Computed values

We ran PBEsol on tetragonal Ru2IrNi2Al5 [P4mm] and found that its lowest optical phonon at the zone centre (negative if imaginary) is 76.13 cm⁻¹, its resistivity from phonons at 300 K (in the basal plane) is 10.41 μΩ cm, its resistivity from phonons at 300 K (along c) is 22.27 μΩ cm, its electron-phonon coupling constant λ is 0.269 and its electrons' mean free path at 300 K is 11.89 nm.

We ran LAK on tetragonal YNbSi [P4/nmm] and found that its density of states within about 0.2 eV of the Fermi level is 0.972 states/eV per atom.

When Au4SnSb [P4mm] is calculated with OFR2, the formation energy is -0.02 eV per atom.

We ran LDA on orthorhombic SnSi5 [Imm2] (remark: doubtful: it includes the strain energy of another functional's geometry) and found that its formation energy is 0.07 eV per atom.

When AgCuAl [Ama2] is calculated with PET-MAD-S 1.6 (machine-learned potential), the bulk modulus is 108 GPa.

When tetragonal TiNb2Sb [P4_2/mmc] is calculated with PBEsol, the density of states within about 0.2 eV of the Fermi level is 1.278 states/eV per atom.

We ran LDA on Ta2CoAl3 [R-3m] and found that its density of states within about 0.2 eV of the Fermi level is 0.766 states/eV per atom.

We ran HSE06 on hexagonal K2NaBi [P6_3/mmc] (biaxial ε∥ = -3%, (0001) plane) (remark: without LO-TO splitting) and found that its highest zone-center phonon frequency is 165 cm⁻¹.

We ran HISS on monoclinic Ga4SiO8 [C2/m] (biaxial ε∥ = +3%, (001) plane) and found that its calculated smallest direct gap is 5.305 eV.

We ran PBEsol on cubic Nb3AlC [Pm-3m] and found that its formation energy is -0.23 eV per atom.

When rhombohedral PbSc2HfO6 [R3] is calculated with HISS, the calculated band gap is 4.79 eV.

When tetragonal NbAu4 [I4/m] is calculated with PBEsol, the volume is 17.0 Å³ per atom.

When tetragonal CaCuGe [P4/nmm] is calculated with PET-OMat-S (machine-learned potential), the lowest optical phonon at the zone centre (negative if imaginary) is 64.16 cm⁻¹.

When hexagonal WCoGe [P6_3mc] is calculated with PBEsol (remark: doubtful), the resistivity at 300 K is 95.9 μΩ cm.

When rhombohedral Rb2SnTeO6 [R3] is calculated with TASK (remark: doubtful), the hole mass (harmonic mean over directions) is 7.004 m_e.

When MoInO4 [I41md] is calculated with HSE06 (remark: doubtful), the calculated band gap is 1.93 eV.

We ran LDA on tetragonal Sr2Mg2SiGe [P4mm] and found that its formation energy is -0.58 eV per atom.

When tetragonal Ni3Sn [I4/mmm] is calculated with r²SCAN+rVV10, the density of states within about 0.2 eV of the Fermi level is 0.604 states/eV per atom, the mean Fermi velocity is 4.172 10⁵ m/s, the Drude plasma energy (mean over directions) is 5.192 eV, the Drude plasma energy (in the basal plane) is 4.413 eV, the Drude plasma energy (along c) is 6.476 eV and the resistivity times mean free path, ρλ (mean over directions) is 9.307 10⁻¹⁶ Ω m².

We ran PBEsol on CsCl-type iron monosilicide (pressure: 6 GPa) (remark: without LO-TO splitting) and found that its highest zone-center phonon frequency is 350 cm⁻¹. When FeSi (cubic B20, P213) at ambient pressure is measured, the highest zone-centre phonon is 454 cm⁻¹ (single crystal, 4 K, far-infrared reflectivity).

When monoclinic RbPbSbBr4Cl2 [C2] is calculated with LDA (remark: doubtful: it relaxed to a cell whose proportions differ from the given one's by over 8%), the hole mass (harmonic mean over directions) is 1.810 m_e, the highest zone-centre vibration of the computed cell is 222.7 cm⁻¹ and the energy of mixing from RbPbSbCl6 and RbPbSbBr6 in the P312 structure is -1.189 meV/atom.

When rhombohedral Zr2Cu3Si [R-3m] is calculated with PBEsol, the net magnetic moment is 0.25 μB per atom.

When Al5P3Sb2 [Imm2] is calculated with r2SCAN, the calculated smallest direct gap is 0.623 eV.

We ran WC on MgC2 [P42/mnm] (+0.5% biaxial strain in the (001) plane) and found that its calculated band gap is 2.53 eV.

When cubic LiNbIrTl [F-43m] is calculated with r2SCAN, the mean electron effective mass is 0.38 electron masses.